DFT results

Formula & Symmetry & System & Functional & Remark & Result & experiment \\
\hline
AgAlTe2 & I-42d & As substituting for Te, 1 in 16 & r2SCAN meta-GGA & - & calculated widest gap near the Fermi level 1.505 eV; calculated gap between filled and empty levels 0.017 eV & undoped AgAlTe2 (chalcopyrite, I-42d): band gap = 2.27 eV (300 K) \\
huanzalaite (MgWO$_{4}$) & - & substitutional tellurium on the tungsten site ($\mathrm{Te_{W}}$), 1 of 4 replaced & PBE0@PBE & - & calculated widest gap near the Fermi level 5.591 eV; calculated gap between filled and empty levels 5.591 eV & MgWO4 (P2/c): optical gap = 4.17 eV (at an unstated temperature, by ultraviolet–visible spectroscopy, on a sample made by solid-state reaction) \\
Ga$_{5}$NPAs$_{3}$ & Imm2 & substitutional carbon on the nitrogen site ($\mathrm{C_{N}}$), 1 of 5 replaced & BEEF-vdW & - & calculated widest gap near the Fermi level 0.213 eV; calculated gap between filled and empty levels 0.000 eV & - \\
Ag$_{4}$HgGe$_{2}$S$_{7}$ & Cc & substitutional oxygen on the sulfur site ($\mathrm{O_{S}}$) (site 2 of 7), 1 of 14 replaced & r2SCAN meta-GGA & - & calculated widest gap near the Fermi level 0.838 eV; calculated gap between filled and empty levels 0.838 eV & - \\
lanthanum tantalum oxide LaTaO$_{4}$ & Cmc2$_{1}$ & - & optB88-vdW & - & calculated widest gap near the Fermi level 3.508 eV; calculated gap between filled and empty levels 3.508 eV & - \\
ordered AlP$_{0.5}$Sb$_{0.5}$ & R3m & - & RS-DDH & - & calculated widest gap near the Fermi level 1.043 eV; calculated gap between filled and empty levels 1.043 eV & - \\
CaZr2TeO8 & Cmmm & - & TPSSh & - & calculated widest gap near the Fermi level 3.352 eV; calculated gap between filled and empty levels 3.352 eV & - \\
rubidium mercury sulfide Rb$_{6}$HgS$_{4}$ & P6$_{3}$mc & - & DFT-LDA & - & calculated widest gap near the Fermi level 1.486 eV; calculated gap between filled and empty levels 1.486 eV & - \\
ordered Ge$_{1.5}$Si$_{1.5}$N$_{4}$ & P$\bar{6}$ & neutral silicon interstitial ($\mathrm{Si_{i}}$), cell size N$_{atoms}$ = 28 & DSH & - & calculated widest gap near the Fermi level 3.418 eV; calculated gap between filled and empty levels 1.589 eV & - \\
hexagonal GaN & - & substitutional chlorine on the nitrogen site ($\mathrm{Cl_{N}}$), 12.5% Cl doping & r2SCAN meta-GGA & - & calculated widest gap near the Fermi level 0.926 eV; calculated gap between filled and empty levels 0.172 eV & undoped GaN (wurtzite, P63mc): band gap = 3.5 eV \\
LiLaC$_{2}$O$_{6}$ & C2/c & substitutional chlorine on the oxygen site ($\mathrm{Cl_{O}}$) (site 3 of 3), 1 of 24 replaced & HSE06 hybrid DFT & - & calculated widest gap near the Fermi level 3.301 eV; calculated gap between filled and empty levels 3.301 eV; net spin moment of the cell 1 μB; largest spin moment on one atom 0.233 μB & - \\
mercury zinc sulfide Hg$_{3}$Zn$_{4}$S$_{7}$ & I$\bar{4}$m2 & neutral sulfur vacancy ($\mathrm{V_{S}}$) (site 3 of 4), cell size N$_{atoms}$ = 28 & DFT-LDA & - & calculated widest gap near the Fermi level 0.934 eV; calculated gap between filled and empty levels 0.934 eV & - \\
NaSr2LaS4 & P2/m & neutral S vacancy (next to 2 La, 1 Na and 3 Sr), 32-atom cell & HSE06 hybrid DFT & - & calculated widest gap near the Fermi level 2.184 eV; calculated gap between filled and empty levels 0.164 eV; net spin moment of the cell 0.000 μB; largest spin moment on one atom 0.001 μB & - \\
wurtzite CdSe & P63mc & Bi substituting for Cd, 1 in 18 & HSE06 hybrid DFT & - & calculated widest gap near the Fermi level 1.567 eV; calculated gap between filled and empty levels 0.000 eV & undoped CdSe (P63mc): band gap = 1.7 eV (bulk) \\
ordered Cd$_{0.8}$Zn$_{0.2}$S$_{0.2}$Se$_{0.8}$ & R3m & neutral cadmium vacancy ($\mathrm{V_{Cd}}$) (site 4 of 4), cell size N$_{atoms}$ = 30 & HSE06 hybrid DFT & doubtful: the moment doesn't fit the electron count, so bands are partly filled on this k-mesh & calculated widest gap near the Fermi level 1.210 eV; calculated gap between filled and empty levels 0.000 eV; net spin moment of the cell 1 μB; largest spin moment on one atom 0.466 μB & - \\
Pd$_{2}$OCl$_{2}$ & I4$_{1}$/amd & - & B3PW91 & - & calculated widest gap near the Fermi level 2.723 eV; calculated gap between filled and empty levels 2.723 eV & - \\
Li$_{2}$CuAsS$_{4}$ & I$\bar{4}$2m & - & HSE06 hybrid DFT & - & calculated widest gap near the Fermi level 2.222 eV; calculated gap between filled and empty levels 2.222 eV & - \\
CaPbHf2O6 & Imm2 & La substituting for Ca, 1 in 4 & AM05 & - & calculated widest gap near the Fermi level 3.304 eV; calculated gap between filled and empty levels 0.000 eV & - \\
scandium zinc oxide Sc$_{2}$Zn$_{2}$O$_{5}$ & R3m & neutral oxygen vacancy ($\mathrm{V_{O}}$) (site 5 of 5), cell size N$_{atoms}$ = 36 & RS-DDH & - & calculated widest gap near the Fermi level 3.059 eV; calculated gap between filled and empty levels 3.059 eV & - \\
La$_{2}$GeBr$_{2}$ & P$\bar{3}$m1 & neutral bromine interstitial ($\mathrm{Br_{i}}$), cell size N$_{atoms}$ = 35 & HSE06+D3(BJ) & - & calculated widest gap near the Fermi level 0.705 eV; calculated gap between filled and empty levels 0.000 eV & - \\
Cd$_{4}$Hg$_{3}$SeTe$_{6}$ & P1 & - & HSE06 hybrid DFT & - & calculated widest gap near the Fermi level 0.623 eV; calculated gap between filled and empty levels 0.623 eV & - \\
ordered InSe$_{0.75}$S$_{0.25}$ & P6$_{3}$mc & - & DD-r²SCANH & - & calculated widest gap near the Fermi level 1.579 eV; calculated gap between filled and empty levels 1.579 eV & - \\
cesium lead fluoride CsPb$_{2}$F$_{5}$ & I4/mmm & neutral interstitial oxygen ($\mathrm{O_{i}}$), cell size N$_{atoms}$ = 32 & vdW-DF3-opt1 & - & calculated widest gap near the Fermi level 1.995 eV; calculated gap between filled and empty levels 1.995 eV & - \\
Sn$_{3}$Ge$_{3}$Se$_{5}$Te & P3m1 & neutral germanium antisite on the tin site ($\mathrm{Ge_{Sn}}$) (site 2 of 3), cell size N$_{atoms}$ = 36 & N12-SX & - & calculated widest gap near the Fermi level 0.358 eV; calculated gap between filled and empty levels 0.358 eV & - \\
strontium silver bismuth selenide SrAgBiSe$_{3}$ & P2$_{1}$/m & neutral bismuth vacancy ($\mathrm{V_{Bi}}$), cell size N$_{atoms}$ = 24 & EV93 & - & calculated widest gap near the Fermi level 1.717 eV; calculated gap between filled and empty levels 0.000 eV & - \\
InAl3P2Sb2 & Cmm2 & Se substituting for Sb, 1 in 8 & HSE06 hybrid DFT & - & calculated widest gap near the Fermi level 0.798 eV; calculated gap between filled and empty levels 0.000 eV & - \\
zinc gallium selenide Zn$_{3}$Ga$_{2}$Se$_{6}$ & R3 & - & HSE06 hybrid DFT & - & calculated widest gap near the Fermi level 2.229 eV; calculated gap between filled and empty levels 2.229 eV & - \\
ordered Ba$_{0.5}$Ca$_{0.5}$SnO$_{3}$ & Pmn2$_{1}$ & neutral oxygen vacancy ($\mathrm{V_{O}}$) (site 1 of 4), cell size N$_{atoms}$ = 40 & HISS & - & calculated widest gap near the Fermi level 2.397 eV; calculated gap between filled and empty levels 1.752 eV & - \\
Li4RuH6 & R-3c & neutral O interstitial, 44-atom cell & DD-r²SCANH & - & calculated widest gap near the Fermi level 4.707 eV; calculated gap between filled and empty levels 4.707 eV & - \\
Ruddlesden-Popper Sr2TiO4 & I4/mmm & - & HSE06 hybrid DFT & - & calculated widest gap near the Fermi level 3.499 eV; calculated gap between filled and empty levels 3.499 eV & band gap = 3.5 eV (powder, UV-Vis against BaSO4) \\
potassium sodium gallium iodide K$_{2}$NaGaI$_{4}$ & P2/m & substitutional selenium on the iodine site ($\mathrm{Se_{I}}$) (next to 2 Ga, 3 K and 1 Na), 6.25% Se doping & ωB97X & doubtful: the cell's symmetry or starting geometry may have kept it from a lower structure & calculated widest gap near the Fermi level 4.498 eV; calculated gap between filled and empty levels 4.498 eV; largest spin moment on one atom 0.247 μB & - \\
sodium hafnium vanadium fluoride NaHf$_{2}$VF$_{11}$ & C2/m & neutral fluorine vacancy ($\mathrm{Vac_{F}}$) (site 1 of 5), cell size N$_{atoms}$ = 30 & r2SCAN meta-GGA & - & calculated widest gap near the Fermi level 5.379 eV; calculated gap between filled and empty levels 1.296 eV & - \\